Computed values

According to GGA-PBEsol, WInO₃ in Pm-3m, #221 has a lattice constant a of 3.961 Å, a density of 9.260 g/cm³, a mean distance to the nearest neighbour of 2.145 Å, a shortest distance from In to its first shell of neighbours of 2.801 Å and a longest distance from In to its first shell of neighbours of 2.801 Å.
In experiments on AlScO3 (perovskite, Pnma) at ambient pressure, the density is 4.28 g/cm³. According to GGA-PBEsol, AlScO₃ in R3c, #161 (at 2.5 GPa) has a lattice constant a of 5.048 Å, a density of 4.146 g/cm³, a mean distance to the nearest neighbour of 1.904 Å and a mean distance from the Sc site to its 6 nearest neighbours of 2.117 Å.
At the PBE+D3(BJ) level, ordered WS₁.₅Se₀.₅ in P3m1, #156 ((0001) biaxial strain, ε = -2.4%) shows a lattice constant a of 3.108 Å, a lattice constant c of 12.39 Å, a density of 8.694 g/cm³, a mean distance to the nearest neighbour of 2.416 Å, a shortest distance from Se to its first shell of neighbours of 2.516 Å and a longest distance from Se to its first shell of neighbours of 2.516 Å.
According to GGA-PBEsol, SnGeSi6 in P-42m (at 6 GPa) has a lattice constant a of 5.477 Å, a lattice constant c of 5.481 Å, a density of 3.635 g/cm³, a mean distance to the nearest neighbour of 2.350 Å, a shortest distance from Si to its first shell of neighbours of 2.326 Å and a longest distance from Si to its first shell of neighbours of 2.481 Å.
According to GGA-PBE, YSbTe₄ in P-6m2, #187 (at 1.5 GPa) has a lattice constant a of 4.283 Å, a lattice constant c of 12.34 Å, a density of 6.111 g/cm³ and a mean distance to the nearest neighbour of 3.070 Å.
According to r²SCAN, ordered LiTa₀.₅Nb₀.₅O₃ in C2, #5 has a lattice constant a of 5.050 Å, a lattice constant b of 9.625 Å, a lattice constant c of 5.037 Å, a density of 5.331 g/cm³, a mean distance to the nearest neighbour of 1.981 Å and a β of the conventional cell of 102.4 °.
At the GGA-PBE level, Sn₄CuAg₁₁ in Pmm2, #25 ((001) biaxial strain, ε = +2.4%) shows a lattice constant a of 4.910 Å, a lattice constant b of 6.206 Å, a lattice constant c of 10.21 Å, a density of 9.207 g/cm³, a mean distance to the nearest neighbour of 2.939 Å and a shortest distance from Sn to its first shell of neighbours of 2.925 Å.
According to r²SCAN, GaSc₂P₃ in P-6m2, #187 has a lattice constant a of 3.710 Å, a lattice constant c of 9.351 Å, a density of 3.763 g/cm³ and a mean distance to the nearest neighbour of 2.638 Å.
According to PBE+U, Ir₂Ni₂Mn₂O₉ in P-3c1, #165 has a lattice constant a of 5.168 Å and a lattice constant c of 14.09 Å.
According to GGA-PBE, Hf2Ta in P-3m1 (at 1 GPa) has a lattice constant a of 3.096 Å, a lattice constant c of 15.17 Å, a density of 14.19 g/cm³, a mean distance to the nearest neighbour of 3.051 Å and a mean distance from the Ta site to its 3 nearest neighbours of 3.006 Å.
As measured, unstrained NbLiO3 (R-3c) has a = 5.138, c = 13.499 Å (diffraction). As measured, unstrained NbLiO3 (R3c) has a density of 4.64 g/cm³ (298 K). According to GGA-PBEsol, paraelectric NbLiO₃ ((0001) biaxial strain, ε = -4.5%) has a lattice constant a of 4.950 Å, a lattice constant c of 14.16 Å, a density of 4.902 g/cm³, a mean distance to the nearest neighbour of 1.860 Å, a shortest distance from Li to its first shell of neighbours of 1.835 Å and a longest distance from Li to its first shell of neighbours of 1.835 Å.
At the GGA-PBE level, Ni₆Fe₂NdGe₃ in C2/c, #15 shows a lattice constant a of 6.468 Å, a lattice constant b of 14.21 Å, a lattice constant c of 7.611 Å and a β of the conventional cell of 112.7 °.
In experiments on unstrained HfSe2 (CdI2 type, P-3m1), a = 3.748 Å. In experiments on unstrained HfSe2 (P-3m1), the density is 7.46 g/cm³. According to PBE+D3(BJ), 1T-HfSe2 in P-3m1 (-1.5% biaxial strain in the (0001) plane) has a lattice constant a of 3.659 Å, a lattice constant c of 6.100 Å, a density of 7.897 g/cm³, a mean distance to the nearest neighbour of 2.658 Å, a shortest distance from Hf to its first shell of neighbours of 2.658 Å and a longest distance from Hf to its first shell of neighbours of 2.658 Å.
According to GGA-PBE, BiZnBa₂Sb in Ima2, #46 ((100) biaxial strain, ε = +1.2%) has a lattice constant a of 7.097 Å, a lattice constant b of 14.60 Å, a lattice constant c of 7.430 Å, a density of 5.786 g/cm³, a mean distance to the nearest neighbour of 3.082 Å and a shortest distance from Bi to its first shell of neighbours of 2.897 Å.
According to GGA-PBE, Fe₉CrMo₂Tb in Imm2, #44 has a lattice constant a of 4.741 Å, a lattice constant b of 8.497 Å and a lattice constant c of 8.559 Å.
At the GGA-PBEsol level, ordered NiGe₀.₃₇₅Si₀.₆₂₅ in Pm, #6 ((001) biaxial strain, ε = -2.25%) shows a lattice constant a of 5.105 Å, a lattice constant b of 3.281 Å, a lattice constant c of 11.50 Å, a density of 7.138 g/cm³, a mean distance to the nearest neighbour of 2.270 Å and a shortest distance from Si to its first shell of neighbours of 2.248 Å.
Experiment gives Al3Zr2C4 (P63/mmc) a = 3.34 Å (film, in-plane X-ray diffraction). Experiment gives Al3Zr2C4 (P63mc) a density of 4.73 g/cm³ (ceramic). At the GGA-PBE level, Al₃Zr₂C₄ in P6₃/mmc, #194 shows a lattice constant a of 3.358 Å, a lattice constant c of 22.29 Å, a density of 4.752 g/cm³ and a mean distance to the nearest neighbour of 2.117 Å.
At the GGA-PBE level, Ba4FeNiO8 in Pc (+0.75% biaxial strain in the (001) plane) shows a lattice constant a of 6.168 Å, a lattice constant b of 7.766 Å, a lattice constant c of 11.44 Å, a density of 5.452 g/cm³, a mean distance to the nearest neighbour of 2.045 Å and a shortest distance from Fe to its first shell of neighbours of 1.774 Å.
According to LDA, ordered Mg₀.₄Zn₀.₆O in Cm, #8 (+1.5% [100] uniaxial strain) has a lattice constant a of 10.70 Å, a lattice constant b of 3.201 Å, a lattice constant c of 7.813 Å, a density of 4.684 g/cm³, a mean distance to the nearest neighbour of 1.951 Å and a shortest distance from Zn to its first shell of neighbours of 1.952 Å.
At the GGA-PBE level, Zn₂MnBa in P4/mmm, #123 (NM calculation) shows a lattice constant a of 3.251 Å, a lattice constant c of 7.539 Å, a density of 6.730 g/cm³ and a mean distance to the nearest neighbour of 2.697 Å.
According to GGA-PBEsol, Co₅IrTa₂ in Amm2, #38 ((010) biaxial strain, ε = -2.4%) has a lattice constant a of 4.064 Å, a lattice constant b of 5.336 Å, a lattice constant c of 8.734 Å, a density of 14.88 g/cm³, a mean distance to the nearest neighbour of 2.466 Å and a shortest distance from Ta to its first shell of neighbours of 2.477 Å.
At the r²SCAN level, ordered Cd₀.₅Zn₀.₅S₀.₅Se₀.₅ in P3m1, #156 ((11-20) biaxial strain, ε = +3%) shows a lattice constant a of 4.126 Å, a lattice constant c of 13.88 Å, a density of 4.828 g/cm³, a mean distance to the nearest neighbour of 2.471 Å, a shortest distance from Cd to its first shell of neighbours of 2.550 Å and a longest distance from Cd to its first shell of neighbours of 2.690 Å.
At the GGA-PBE level, NbVC₂ in P-6m2, #187 ((0001) biaxial strain, ε = -1.5%) shows a lattice constant a of 2.919 Å, a lattice constant c of 5.560 Å, a density of 6.795 g/cm³, a mean distance to the nearest neighbour of 2.158 Å, a shortest distance from V to its first shell of neighbours of 2.130 Å and a longest distance from V to its first shell of neighbours of 2.130 Å.
At the GGA-PBE level, AlAuPt₁₀P₂ in Pmmm, #47 ((001) biaxial strain, ε = +1.5%) shows a lattice constant a of 3.969 Å, a lattice constant b of 7.195 Å, a lattice constant c of 7.737 Å, a density of 16.81 g/cm³, a mean distance to the nearest neighbour of 2.517 Å and a shortest distance from Au to its first shell of neighbours of 2.886 Å.